DFT results

Fe$_{4}$HfSc (F$\bar{4}$3m, no. 216)
functional: r2SCAN
theoretical band gap: 0.00 eV

Ce$_{2}$O$_{4}$Sr (Fd$\bar{3}$m, no. 227)
functional: HSE06
theoretical band gap: 2.47 eV

As$_{4}$CdGa$_{2}$Si (I$\bar{4}$2m, no. 121)
functional: G0W0 with spin-orbit coupling
theoretical band gap: 1.27 eV

Ca$_{2}$CrO$_{12}$Tc$_{2}$ (P2$_{1}$, no. 4)
functional: r2SCAN
theoretical band gap: 2.04 eV

AsTe$_{3}$ (R$\bar{3}$m, no. 166)
functional: r2SCAN+rVV10
theoretical band gap: 0.00 eV

BCuS$_{2}$ (Pna2$_{1}$, no. 33)
functional: HSE06
theoretical band gap: 3.31 eV
experiment: BCuS2 (I-42d): band gap = 3.61 eV (powder, UV-Vis diffuse reflectance)

H$_{4}$N$_{2}$Sr$_{3}$ (C2/m, no. 12)
functional: r2SCAN
theoretical band gap: 1.99 eV

In$_{2}$N$_{3}$Nb$_{2}$Ti$_{2}$ (R$\bar{3}$m, no. 166)
functional: r2SCAN
theoretical band gap: 0.00 eV

BaCs$_{2}$Ga$_{4}$O$_{32}$Sb$_{8}$Zn$_{4}$ (P1, no. 1)
functional: HSE06
theoretical band gap: 3.38 eV

AlAu$_{2}$BaCs (Cmcm, no. 63)
functional: r2SCAN
theoretical band gap: 0.00 eV

NaScSnO4 (Pmc21)
functional: LDA
theoretical band gap: 2.94 eV

Ba3WO6 (Cc)
functional: HSE06
theoretical band gap: 4.21 eV